First-principles data

Sr3CaY2O6 (Cm) was studied in HISS, where its calculated band gap equals 0.00 eV.
Zr2Nb2Fe4AsP3 (Pm) was studied in MS0, where its calculated band gap equals 0.00 eV.
Within DFT-HSE06, the (110) facet of FeCo2Ga (Fm-3m) (6.0 Å film) is found to have a calculated band gap of 0.00 eV. When bulk FeCo2Ga (Fm-3m) is measured, the band gap is 0 eV (metallic, no gap).
Within DFT-r2SCAN, a film, in (010) orientation, of Sc6Zn5Sn (about 7 Å thick ({110} on the underlying cubic axes)) is found to have a calculated band gap of 0.00 eV.